formula, symmetry, system, lab value, method, remark, result
GeIn3SbSe7, P3m1, -, -, rVV10, doubtful: the gap is so narrow that the bands may be crossed or inverted, calculated bandgap 0.12 eV
cubic perovskite CsGeI3, -, -, CsGeI3 (R3m): band gap 1.6 eV, GLLB-SC, -, calculated bandgap 0.94 eV
ScAs, F-43m, -, ScAs (Fm-3m): volume 20.39 Å³/atom (diffraction), MACE-MPA-0 (machine-learned potential), -, atomic volume 29.1 A^3/atom
GaB4As5, Cm, -, -, PBEsol, -, atomic volume 15.2 A^3/atom
In5SbSe9, -, "nanosheet, on the lattice of Bi5SbSe9", -, PBEsol, -, hole effective mass (harmonic mean over directions) 0.494 m_e
rock-salt YSb, Fm-3m, -, -, PBE, without LO-TO splitting, ω_max(Γ) 159 cm⁻¹
ordered Ba0.5Sr0.5HfO3, P4/nbm, -, -, PBE, -, average electron effective mass 0.55 m_e
PtHg2, P4/mmm, -3% uniaxial strain along [110], unstrained PtHg2 (P4/mmm): volume 21.33 Å³/atom (diffraction), PBEsol, -, atomic volume 21.8 A^3/atom
PtZrSSe3, -, "nanosheet, -1.5% biaxial strain in its plane", -, GFN1-xTB (tight binding), -, calculated bandgap 0.38 eV
MnZn3, Cmmm, on the lattice of MnCu3, -, PBEsol, -, mean distance to the closest neighbouring atom 2.550 Å; mean bond length between the Zn site and its 12 nearest neighbours 2.559 Å
Ge2SbGaTe5, P3m1, -1.5% biaxial strain in the (0001) plane, -, rev-vdW-DF2, -, N(E) within ~0.2 eV of EF 0.338 states/eV per atom; strain energy per atom 2.964 meV atom⁻¹; average in-plane stress (tensile positive) -1.084 GPa
ZrTa3Si4, Pm, at 2 GPa, -, r²SCAN, -, atomic volume 15.5 A^3/atom
ReB2-type WB2, P63/mmc, -, -, PBEsol, -, N(E) within ~0.2 eV of EF 0.122 states/eV per atom
cubic perovskite CsCdF3, Pm-3m, -, -, HSE06@PBE, -, calculated direct band gap 6.327 eV
PbSi4CGe4, R3m, at 3 GPa, -, vdW-DF2, -, N(E) within ~0.2 eV of EF 0.250 states/eV per atom
RePt9, P-6m2, -, -, PBEsol, -, N(E) within ~0.2 eV of EF 1.488 states/eV per atom
MoZr2C2N, P3m1, -, -, LDA, doubtful: it includes the strain energy of another functional's geometry, formation energy per atom -0.95 eV per atom
Ta4SnSe10, R3m, "+2.4% biaxial strain in the (0001) plane, other dimensions held", -, PBE+D3(BJ), -, strain energy per atom 13.65 meV atom⁻¹; average in-plane stress (tensile positive) 4.166 GPa
ReMoO6, P4/nmm, -3% biaxial strain in the (001) plane, -, r²SCAN, -, average in-plane stress (tensile positive) -11.36 GPa
Ru2Ni, P4/nmm, -, -, r²SCAN, -, atomic volume 12.6 A^3/atom
SnSi2, P3m1, -, -, LDA, -, atomic volume 23.6 A^3/atom
ordered SnS1.75Se0.25, R3m, +2% uniaxial strain along [0001], -, PBE+D3, doubtful, hole effective mass (harmonic mean over directions) 0.930 m_e
InCuTa2O6, R32, -, -, PBE, doubtful: it includes the strain energy of another functional's geometry, formation energy per atom -1.94 eV per atom
ordered Ga0.5Sc0.5N, P-6m2, -, -, PBEsol, -, calculated direct band gap 0.397 eV